DFT results

Within optB88-vdW, Sr3BaI4Br4 [Pm] is found to have a computed band gap E_g of 3.55 eV.
Within rVV10, SnMoSSe3 [P3m1] (pressure: 1.5 GPa) is found to have a computed band gap E_g of 0.00 eV.
Zr3C [Immm] was studied in HSEsol, where its computed band gap E_g equals 0.00 eV.
Within r2SCAN, Hg3SeTe2 [C2] is found to have a computed band gap E_g of 1.01 eV.
Pt2CuZn [Cmmm] was studied in HSE12s, where its computed band gap E_g equals 0.00 eV.
Ag3Ge [Pm-3m] was studied in HSE06, where its computed band gap E_g equals 0.00 eV.
Within HSE06, MgBe5S2Te4 [P3m1] (+3% uniaxial strain along [0001], other dimensions held) is found to have a computed band gap E_g of 1.37 eV.
Within revTPSS, InPt5 [P-62m] is found to have a computed band gap E_g of 0.00 eV.
Within B3LYP, gallium monochloride [C2/m] ([100], [010] shear strain component = +3.6%) is found to have a computed band gap E_g of 1.68 eV.
HfCuLiBr6 [R3] ([1-100], [0001] shear strain component = +2.25%) was studied in DD-PBE0, where its computed band gap E_g equals 4.02 eV.
arsenic triselenide [C2/m] (+1.5% [100] uniaxial strain) was studied in GW (G₀W₀@HSE06), where its computed band gap E_g equals 1.28 eV. Experimentally, unstrained As2Se3 (amorphous) has an optical gap of 1.77 eV.
TiP-type zirconium monoarsenide [P6_3/mmc] ([11-20], [0001] shear strain component = +5.4%) was studied in HSE12, where its computed band gap E_g equals 0.00 eV. In experiments on unstrained ZrAs (P63/mmc), the band gap is 0 eV (metallic, no gap).
W4C3 [Cmmm] (on the lattice of V4C3) was studied in vdW-DF2, where its computed band gap E_g equals 0.00 eV.
WSTe [R3m] ((0001)-plane biaxial strain: -1.5%) was studied in HSE06+D3(BJ), where its computed band gap E_g equals 1.13 eV.
Pt7Al [Fm-3m] (on the lattice of Ir7Al) was studied in optB86b-vdW, where its computed band gap E_g equals 0.00 eV.
AlGaSc2N4 [C2/m] (pressure: 2 GPa) was studied in HSE06, where its computed band gap E_g equals 2.27 eV.
magnesium tin nitride [I-42d] was studied in DSH, where its computed band gap E_g equals 2.45 eV. Experimentally, MgSnN2 (alloy, Fm-3m) has a band gap of 2.3 eV.
Within r2SCAN+D3(BJ)+SOC, Ti2TaHfN4 [Pmm2] (cell parameters taken from HfZrTi2N4) is found to have a computed band gap E_g of 0.00 eV.
Cu4AuZr [F-43m] ((111)-plane biaxial strain: +1.6%) was studied in HSE06, where its computed band gap E_g equals 0.00 eV.
2H-SnS2 [P-3m1] (+1.6% uniaxial strain along [11-20]) was studied in rev-vdW-DF2, where its computed band gap E_g equals 0.97 eV. In experiments on SnS2 (P-3m1), the band gap is 2.2 eV (n-type).
Nb2CSb MAX phase [P63/mmc] was studied in WC, where its computed band gap E_g equals 0.00 eV.
Within HSE06, SnZnNb4C2 [P-6m2] is found to have a computed band gap E_g of 0.00 eV.
Within r2SCAN+rVV10, Cu2TeI3Br3 [P1] is found to have a computed band gap E_g of 1.26 eV.
Within HSEsol, zinc telluride [P6_422] (-2.4% [1-100] uniaxial strain) is found to have a computed band gap E_g of 1.38 eV. As measured, unstrained ZnTe (cubic, F-43m) has a band gap of 2.26 eV (300 K).
AuAs [Imma] was studied in HSE12, where its computed band gap E_g equals 0.00 eV.
Within PBEsol, ZnLuIn [P-62m] is found to have a computed band gap E_g of 0.00 eV.
A15 V3Ga [Pm-3n] (-1.5% biaxial strain in the (001) plane) was studied in HSE06, where its computed band gap E_g equals 0.00 eV. Experimentally, unstrained V3Ga (Pm-3n) has a band gap of 0 eV (a metal, no gap).
Within r2SCAN, AuRbS [P-6m2] is found to have a computed band gap E_g of 0.00 eV.
Ca3SeC3 [Cmmm] (+1.5% [010] uniaxial strain, lateral dimensions fixed) was studied in DSH, where its computed band gap E_g equals 1.51 eV.
Within MS2, Hf2SiN [P6_3/mmc] is found to have a computed band gap E_g of 0.00 eV.
Within HSE12, RbScGeCl6 [P312] is found to have a computed band gap E_g of 4.82 eV.
Within HSEsol, SnPtBa [P-6m2] is found to have a computed band gap E_g of 0.00 eV.